Formula	Space group	System	Method	Remark	Calculated lowest direct bandgap [eV]	experiment
indium aluminum oxide (InAlO$_3$)	R3c, no. 161	(11$\bar{2}$0) face, 10.3 Å thin film	DFT-LDA	-	1.824	-
potassium platinum carbide (K$_2$PtC$_2$)	P$\bar{3}$m1, no. 164	(11$\bar{2}$0) face, 10.4 Å thin film	HSE06@PBE	-	1.450	-
zinc-blende gallium antimonide	F$\bar{4}$3m, no. 216	-	DFT-LDA	doubtful: the gap is so narrow that the bands may be crossed or inverted	0.129	band gap = 0.7 eV (sphalerite)
herzenbergite (tin monosulfide)	-	2D form, layer count 2	DFT-LDA	-	1.426	bulk SnS (orthorhombic puckered-layer (Pmcn), Pnma): smallest direct gap = 1.28 eV (300 K, polarized reflection/transmission)